DFT results

compound, space group, system, theory, remark, V/N [A^3/atom], experimental value
Hg0.943Sr0.057Se, "F-43m, no. 216", randomly mixed alloy, r2SCAN+rVV10, "The cell didn't keep the structure that is given, since its atoms moved up to 1.9 Å from their sites, so its values are those of a distorted form", 28.6, -
CuBS0.5Se1.5, "I-42d, no. 122", randomly mixed alloy, r²SCAN, -, 16.1, -
Bi3InSe6, "R3m, no. 160", -, r2SCAN+rVV10, -, 28.1, -
Mg0.375Zn0.625SiP2, "I-42d, no. 122", randomly mixed alloy, r²SCAN, -, 19.6, -
Zn0.875Mg0.125Al2O4, "Fd-3m, no. 227", randomly mixed alloy, r²SCAN, -, 9.4, -
molybdenum ditelluride (MoTe2), "Cmce, no. 64", -, r2SCAN+rVV10, -, 26.3, MoTe2 (P63/mmc): volume = 24.96 Å³/atom (diffraction)
Sr3NiScO6, C2/c, -, r2SCAN+U, -, 13.3, -
TlTcBr6, "C2/m, no. 12", -, r2SCAN+rVV10, -, 30.2, -